Benchmark for NaAu(IO3)4 (P1)

Volume. Calculations give 17.12 Å³/atom with PBE and 15.7 Å³/atom with r2SCAN. Measurements give 15.52 Å³/atom (293 K, diffraction).

Band gap. Calculations give 2.17 eV with PBE, 4.50 eV with DD-r²SCANH with spin-orbit coupling, 3.60 eV with HSE06 and 2.57 eV with r2SCAN. In the lab it is 2.6 eV.